First-principles data

Task: estimate the DFT (r2SCAN) result for hexagonal AgEuAs in #194.
Answer: magnetic moment per atom 2.3 μB per atom
Experiment gives AgEuAs (P63/mmc) a saturation moment per atom of 2.217 μB (single crystal, in a saturating field, in the basal plane, 2 K, dc magnetization at 9 T).

Task: estimate the HISS result for orthorhombic AlNiPdPt in #47.
Answer: magnetic moment per atom 0.2 μB per atom

Q: What does hybrid DFT (HSE06) give for CuAgAlFeS4 in P2 (2 + 2 superlattice) (remark: not the ground state)?
A: The magnetic moment per atom is 0.6 μB per atom.

Q: What does DFT (PBEsol) give for tetragonal AuFeY₂ in #123 (remark: doubtful)?
A: The magnetic moment per atom is 0.2 μB per atom.